Computed values

formula, symmetry, case, method, result, observed
B2 ruthenium monoaluminide, "Pm3̄m, #221", -, r2SCAN, mean atomic volume 13.3 Å3/atom, volume = 13.39 Å³/atom (diffraction)
CoAlBO4, Pnma, -, r2SCAN+U, maximum local moment m_max 2.61 Bohr magnetons; μ0M 0.00 T; E(lowest non-FM order) − E(FM) -2 meV per magnetic atom, -
BaSn₂(101̄1) surface, "P3̄m1, #164", -, r2SCAN, surface formation energy 0.55 J m⁻², -
As₂SeSn₄, "Cmcm, #63", -, r2SCAN+rVV10, enthalpy of formation -0.05 eV per atom, -
AlHf₂O₃, "Pmmn, #59", -, r2SCAN, total magnetic moment per atom 0.00 μ_B/atom, -
AlBi₃Cu₃In, "P1̄, #2", -, r2SCAN+rVV10, mean atomic volume 23.8 Å3/atom, -
Ag₂Cu₂Fe₅NaSe₁₀, "P222, #16", -, r2SCAN, total magnetic moment per atom 0.00 μ_B/atom, -
Mg3GeO5, R-3m, -, r2SCAN, ρ_calc 4.19 g/cc; decomposition energy (negative if stable) 1 meV/atom, -
GaMn₃, "Pm3̄m, #221", -, r2SCAN, compression modulus 73 GPa, -
AlCa₃Sb₄Y, "Pnma, #62", spin polarisation off, r2SCAN, mean atomic volume 30.3 Å3/atom, -
titanium(IV) carbonate, "P2₁/c, #14", -, r2SCAN+rVV10, mean atomic volume 10.6 Å3/atom, -
GeInSi, "Cmcm, #63", -, r2SCAN, mean atomic volume 23.2 Å3/atom, -
Fe4Pt3O12, P63/mmc, -, r2SCAN+U, total magnetic moment per atom 0.00 μ_B/atom, -
CuNi₄O₅(001) surface, "I4/m, #87", -, r2SCAN+U, surface formation energy 0.99 J m⁻², -
AgSbSe, P21/c, (100) surface, r2SCAN+rVV10, work function 4.30 eV, -
CoIn₂Y, "P2/m, #10", -, r2SCAN, compression modulus 73 GPa, -
Y4GaN5, Cmc21, -, r2SCAN, ρ_calc 5.80 g/cc; decomposition energy (negative if stable) 79 meV/atom; atomisation energy per atom 5.95 eV per atom, -
GeRh₂Sn₆, "P3̄m1, #164", -, r2SCAN, total magnetic moment per atom 0.00 μ_B/atom, -
tetragonal dichromium boride(312) surface, -, spin polarisation off, r2SCAN, surface formation energy 3.79 J m⁻², -
Ru2Be17, P-6m2, -, r2SCAN, total magnetic moment per atom 0.00 μ_B/atom, -
FHg₄ISe₃, "P4̄3m, #215", -, r2SCAN+rVV10, total magnetic moment per atom 0.00 μ_B/atom, -
B₁₉N₂₅Ta₉, "P3, #143", -, r2SCAN, total magnetic moment per atom 0.00 μ_B/atom, -
lithium molybdenum selenide, "P3̄, #147", -, r2SCAN+rVV10, calculated VBM–CBM gap 0.26 eV, -
Mn2WO5, Pbca, -, r2SCAN+U, mean atomic volume 13.0 Å3/atom, -